First-principles data

| compound | symmetry | system | observed | theory | remark | result |
|---|---|---|---|---|---|---|
| Ca3MgF8 | Cmmm | -3% biaxial strain in the (010) plane | - | PET-MAD-S 1.6+D3(BJ) (machine-learned potential) | - | energy difference ΔE with respect to the unstrained lattice 15.09 meV atom⁻¹; average in-plane normal stress (+ tensile, − compressive) -6.742 GPa |
| TaSiC2 | P63mc | - | - | DFT (PBE) | - | ρ_calc 7.765 g cm⁻³; mean nearest-neighbour distance 1.970 Å; unit cell dimension a 3.224 Å; lattice constant c 11.07 Å; average distance from the Ta site to its 4 nearest neighbors 2.089 Å |
| cotunnite-type SrH2 | Pnma | -1.2% biaxial strain in the (001) plane | - | HSE06@PBE | - | calculated electronic band gap 4.18 eV |
| tungsten triselenide | Pm-3m | - | - | PET-MAD-S 1.6 (machine-learned potential) | - | shear modulus (VRH average) 22.73 GPa; Young's modulus (Voigt–Reuss–Hill average) 62.26 GPa; c11 176.4 GPa; c12 31.25 GPa; c44 7.61 GPa; VRH Poisson's ratio 0.370 |
| Ta5MoN6 | P-6m2 | +2.4% biaxial strain in the (0001) plane | - | DFT (r2SCAN) | - | average DOS within approximately ±0.4 eV of the Fermi level 0.156 states/eV per atom; energy difference ΔE with respect to the unstrained lattice 29.30 meV atom⁻¹; average in-plane normal stress (+ tensile, − compressive) 17.54 GPa |
| manganese diselenide | Pa-3 | without spin polarization | - | SCAN | - | volume per atom 16.4 Å^3/atom |
| AgCo2Ni | Pmm2 | - | - | vdW-DF-C09 | - | volume per atom 12.2 Å^3/atom |
| monoclinic nickel tungsten oxide | - | ferromagnetically ordered | NiWO4 (P2/c): volume = 10.65 Å³/atom (diffraction) | DFT (PBE) | - | volume per atom 10.9 Å^3/atom |
| CaZn2P2 | P-3m1 | -3% strain applied along the [0001] axis | - | DFT (PBEsol) | doubtful | mean electronic dielectric constant ε∞ 11.53; isotropically averaged refractive index n(λ → ∞) 3.396 |
| SrFeO2 | P4/mmm | +1.6% biaxial strain in the (001) plane | unstrained SrFeO2 (P4/mmm): ordered moment = 3.6 μB (for Fe, 10 K, neutron powder diffraction) | DFT (PBEsol) | - | average DOS within approximately ±0.2 eV of the Fermi level 0.464 states/eV per atom; Fermi-surface average of vF 3.376 10⁵ m/s; spin polarization near the Fermi level -67.46 %; maximum site-projected spin moment 2.695 μ_B; energy difference ΔE with respect to the unstrained lattice 5.589 meV atom⁻¹; average in-plane normal stress (+ tensile, − compressive) 4.320 GPa |
| pyrite-type CdS2 | - | +3% strain applied along the [111] axis | unstrained CdS2 (Pa-3): a = 6.303 Å (powder) | DFT (PBEsol) | - | unit cell dimension a 6.310 Å; ρ_calc 4.673 g cm⁻³; mean nearest-neighbour distance 2.279 Å; minimum first-shell distance around Cd 2.674 Å; d_max from Cd to its first coordination shell 2.699 Å; mean lateral strain ε_lat -0.958 % |
| Y6InAlN8 | C2/m | - | - | DFT (PBEsol) | - | ρ_calc 6.126 g cm⁻³; mean nearest-neighbour distance 2.325 Å; unit cell dimension a 21.68 Å; b 3.383 Å; lattice constant c 5.842 Å; interaxial angle β in the conventional cell 94.86 ° |
| B2 rubidium chloride | - | +1.2% strain applied along the [110] axis | unstrained RbCl (rock-salt, Fm-3m): electronic permittivity = 2.19 (square of optical refractive index) | DFT (PBEsol) | - | lowest optical phonon frequency at Γ (imaginary shown as negative) 93.79 cm-1; mean electronic dielectric constant ε∞ 2.744 |
| ordered AlSe0.75S0.25 | P3m1 | - | - | r2SCAN+D3(BJ) | - | shear modulus (VRH average) 19.16 GPa; Young's modulus (Voigt–Reuss–Hill average) 47.80 GPa; c11 104.6 GPa; c12 28.88 GPa; c13 9.03 GPa |
| ordered ZnSe0.5Te0.5 | R3m | ε_biax = +1.5% in the (0001) plane | - | DFT (PBEsol) | - | strain perpendicular to the (0001) plane -0.932 % |
| stannic selenide | Fd-3m | - | SnSe2 (P-3m1): volume = 25.64 Å³/atom (diffraction) | DFT (LDA) | - | volume per atom 25.6 Å^3/atom |